Simulation summary

1. wurtzite BeTe: HSE06@PBE theoretical lowest direct band-gap energy E$_{dir}$ 3.570 eV [experiment: BeTe (zinc blende, F-43m): smallest direct gap = 4.1 eV (300 K, optical reflection)]
2. Hf$_{2}$ZrO$_{6}$ (hafnium zirconium oxide) (space group P-3m1), on the lattice of Hf2TiO6: HSE03 theoretical lowest direct band-gap energy E$_{dir}$ 5.279 eV
3. SnSSe (space group Cc), +1.6% uniaxial strain along [010]: GW (G0W0 from LDA) theoretical lowest direct band-gap energy E$_{dir}$ 2.486 eV
4. HfZrO$_{4}$ (hafnium zirconium oxide) (space group Pmmn), -0.75% biaxial strain in the (001) plane: PBE0@PBE theoretical lowest direct band-gap energy E$_{dir}$ 7.060 eV
5. In$_{5}$GaTe$_{4}$Se$_{2}$, 2D sheet: HSE06 theoretical lowest direct band-gap energy E$_{dir}$ 2.460 eV
6. Sn$_{2}$S$_{3}$Se (space group Imm2), +0.75% biaxial strain in the (001) plane: mBJ theoretical lowest direct band-gap energy E$_{dir}$ 1.517 eV
7. Li$_{2}$TiWO$_{6}$ (lithium titanium tungsten oxide) (space group P4/m): PBEsol theoretical lowest direct band-gap energy E$_{dir}$ 1.930 eV
8. cubic Na$_{2}$WO$_{4}$: HSE06@PBE theoretical lowest direct band-gap energy E$_{dir}$ 6.486 eV
9. Ga2TeSe (space group R3m), +0.75% uniaxial strain along [1-100]: LDA theoretical lowest direct band-gap energy E$_{dir}$ 0.235 eV [experiment: GaTe0.5Se0.5 (alloy, monoclinic, C2/m): band gap = 1.8 eV (nanostructure, photoluminescence)]
10. AlB$_{2}$N$_{3}$ (space group Cm), at 3 GPa: LDA theoretical lowest direct band-gap energy E$_{dir}$ 3.355 eV
11. Sn$_{2}$SiGeO$_{8}$ (space group Immm), -2.25% biaxial strain in the (001) plane, other dimensions held: HSE06@PBE theoretical lowest direct band-gap energy E$_{dir}$ 4.006 eV
12. Cd$_{5}$ZnS$_{6}$ (cadmium zinc sulfide) (space group P3m1), -1% biaxial strain in the (0001) plane: revTPSS theoretical lowest direct band-gap energy E$_{dir}$ 1.371 eV
13. wurtzite InN: LAK theoretical lowest direct band-gap energy E$_{dir}$ 0.253 eV [experiment: band gap = 0.7 eV (wurtzite, 298 K, approximate)]
14. InB$_{2}$N$_{3}$ (space group C2/m): HSE06 (remark: doubtful: the cells may differ in a second way, such as a distortion that only some of them made, so their differences needn't come from the stated change) theoretical lowest direct band-gap energy E$_{dir}$ 1.449 eV
15. Sn4ZrSe10 (space group P-3m1), on the lattice of Sn4GeSe10: LDA (remark: doubtful: the gap is so narrow that the bands may be crossed or inverted) theoretical lowest direct band-gap energy E$_{dir}$ 0.586 eV
16. K2HF (space group P4/mmm), +3% biaxial strain in the (110) plane: HSE06 theoretical lowest direct band-gap energy E$_{dir}$ 5.243 eV
17. GaN (gallium nitride) (space group R-3m): HSE06@PBE theoretical lowest direct band-gap energy E$_{dir}$ 1.909 eV [experiment: GaN (wurtzite, P63mc): band gap = 3.5 eV]
18. Hf$_{2}$Se$_{3}$S, 2D sheet: HSE06@PBE theoretical lowest direct band-gap energy E$_{dir}$ 1.327 eV
19. MgZn$_{4}$O$_{5}$ (magnesium zinc oxide) (space group R3m), -0.5% biaxial strain in the (0001) plane: PBEsol0 theoretical lowest direct band-gap energy E$_{dir}$ 3.320 eV [experiment: Zn0.8Mg0.2O (alloy, Fm-3m): smallest direct gap = 4.73 eV (film, abstract says band gap)]
20. AlNbO$_{4}$ (aluminum niobium oxide) (space group Cmmm), -1% biaxial strain in the (001) plane: rSCAN theoretical lowest direct band-gap energy E$_{dir}$ 1.889 eV
21. InGa$_{3}$N$_{4}$ (indium gallium nitride) (space group Pm): RPBE theoretical lowest direct band-gap energy E$_{dir}$ 0.912 eV [experiment: In0.25Ga0.75N (alloy, wurtzite, P63mc): band gap = 2.71 eV (film, spectroscopic ellipsometry)]
22. AgTaO$_{3}$ (silver tantalum oxide) (space group Pm-3m), on the lattice of KTaO3: GW (G0W0 from PBE) theoretical lowest direct band-gap energy E$_{dir}$ 3.463 eV
23. tetragonal Sr$_{2}$MgWO$_{6}$, +1.6% uniaxial strain along [001], other dimensions held: PBEsol theoretical lowest direct band-gap energy E$_{dir}$ 3.041 eV [experiment: unstrained Sr2MgWO6 (I4/m): optical gap = 3.6 eV (onset of absorption, approximate)]
24. Al$_{2}$PAs (space group R3m): revPBE theoretical lowest direct band-gap energy E$_{dir}$ 2.248 eV
25. Ru$_{2}$GeSi (space group P2$_{1}$), -0.75% uniaxial strain along [010]: PBE (remark: doubtful: the gap is so narrow that the bands may be crossed or inverted) theoretical lowest direct band-gap energy E$_{dir}$ 0.272 eV [experiment: unstrained RuSi0.5Ge0.5 (alloy, P213): band gap = 0.2 eV (electrical transport)]
26. W3MoS5Se3 (space group P3m1): rev-vdW-DF2 theoretical lowest direct band-gap energy E$_{dir}$ 1.181 eV
27. Li$_{2}$Sc$_{2}$SiGe$_{3}$O$_{12}$ (space group P1): PBE0 theoretical lowest direct band-gap energy E$_{dir}$ 6.553 eV
28. SnO$_{2}$ (tin oxide) (space group C222$_{1}$): HSE06@PBE theoretical lowest direct band-gap energy E$_{dir}$ 3.862 eV [experiment: SnO2 (P42/mnm): band gap = 3.5 eV (approximate)]
29. CsCl-type TlCl: B3PW91 theoretical lowest direct band-gap energy E$_{dir}$ 2.979 eV [experiment: smallest direct gap = 3.41 eV (CsCl structure, 4.2 K, X6+ to X6-)]
30. YAl$_{7}$N$_{8}$ (yttrium aluminum nitride) (space group P4/mmm): HSE06@PBE theoretical lowest direct band-gap energy E$_{dir}$ 1.683 eV
31. PbSiP$_{2}$ (space group R3m), +1.6% biaxial strain in the (0001) plane: GW (G0W0 from PBE) theoretical lowest direct band-gap energy E$_{dir}$ 1.528 eV
32. GeSiO$_{4}$ (space group C2), +1.6% biaxial strain in the (001) plane, other dimensions held: HSE06@PBE theoretical lowest direct band-gap energy E$_{dir}$ 6.426 eV